formula & space group & system & functional & remark & result & measured \\
\hline
HfZnO3 & R-3 & - & PET-OMat-S (machine-learned potential) & - & volume 11.9 Å³/atom & - \\
C4H8Cl2N8Zn & P21/c & under 1.5 GPa pressure & PBEsol+D3 & - & electron effective mass m* 2.26 m_e & - \\
HgCsCl3 & Pm-3m & with the lattice vectors of CsPbCl3 & DFT-PBEsol & doubtful: a control may not isolate what it is meant to, or may not be quite as described & elastic tensor component C44 7.68 GPa & - \\
FeGe2SeTe2 & C2/m & - & DFT-PBEsol & doubtful: the cell's symmetry or starting geometry may have kept it from a lower structure & D(E) averaged from about 0.4 eV below to about 0.4 eV above EF 0.731 states/eV per atom; maximum spin magnetic moment on a single atom 2.886 μ_B & - \\
GaAg8 & I4/mmm & - & GFN1-xTB (tight binding) & - & volume 18.7 Å³/atom & - \\
CaLa5S8 & I-4 & - & DFT-HSE06 & - & lowest zone-center optical phonon frequency (negative if imaginary) 62.68 1/cm & - \\
Pt3Rh & Pm-3m & - & LAK & - & volume 15.7 Å³/atom & - \\
Cs2Ag2HfSe4 & C222 & - & DFT-PBEsol & - & formation energy per atom -0.99 eV atom⁻¹ & - \\
C6H6N4O2 & P-1 & (001) in-plane biaxial strain of +1.5% & rVV10 & - & volume 9.2 Å³/atom & unstrained C6H6N4O2 (P-1): volume 9.31 Å³/atom (153 K, diffraction) \\
orthorhombic MgSiN2 & - & uniaxial [001] strain of +1.6% & TASK & - & electron effective mass m* 0.37 m_e & - \\
In2Ag3 & P-3m1 & - & DFT-PBEsol & - & D(E) averaged from about 0.2 eV below to about 0.2 eV above EF 0.262 states/eV per atom & - \\
CaCuAs & P-6m2 & - & DFT (LDA) & - & lowest zone-center optical phonon frequency (negative if imaginary) 108.5 1/cm & - \\
2H-SnS2 & - & +1.2% [1-100]/[11-20] shear strain & r2SCAN+D3(BJ) & - & computed Eg^dir 2.238 eV & unstrained SnS2 (CdI2 type (C6), P-3m1): smallest direct gap 2.88 eV (direct transition, optical absorption) \\
CoCu2I4 & Fmm2 & - & DFT-r2SCAN & - & formation energy per atom -0.40 eV atom⁻¹ & - \\
Zn2PN3 & Cmc21 & (001) in-plane biaxial strain of -1% & HSE06+BSE & - & refractive index n at 589 nm with electron-hole interaction 2.255 & - \\
Rh2YMgSi2 & P-3m1 & - & DFT-PBEsol & - & volume 16.4 Å³/atom & - \\
Cd3S2Te & Cm & - & DFT-PBEsol & - & volume 27.7 Å³/atom & - \\
YOBr & P4/nmm & with the lattice vectors of SbOBr & HSE06+D3 & - & electron effective mass m* 0.61 m_e & - \\
ordered Zr0.5Ti0.5O2 & Pmmm & - & HSEsol & - & computed band gap 3.29 eV & Zr0.5Ti0.5O2 (alloy, Pbcn): band gap 3.65 eV (diffuse reflectance at room temperature) \\
W3Co & Fm-3m & - & PET-OMat-S (machine-learned potential) & - & formation energy per atom 0.23 eV atom⁻¹ & - \\
BiCuPdSeS & Cmc21 & - & DFT-r2SCAN & - & ρ_calc 7.748 g/cm^3; average nearest-neighbor distance ⟨dNN⟩ 2.416 Å; cell length a 4.025 Å; lattice constant b 16.33 Å; cell length c 6.392 Å; average Bi-site bond length (4 nearest neighbors) 2.704 Å & - \\
HfAlLaO5 & C2/c & - & MACE-MPA-0 (machine-learned potential) & - & bulk elastic modulus 130 GPa & - \\
HfAg2SeO6 & Fm-3m & - & mBJ & doubtful & directional harmonic mean hole mass ⟨1/mh*⟩⁻¹ 2.552 m_e & - \\
C4H7N3Se2 & P21/c & - & HSE06+D3 & doubtful: the cells may differ in a second way, such as a distortion that only some of them made, so their differences needn't come from the stated change & computed Eg^dir 1.899 eV; directional harmonic mean hole mass ⟨1/mh*⟩⁻¹ 1.204 m_e & - \\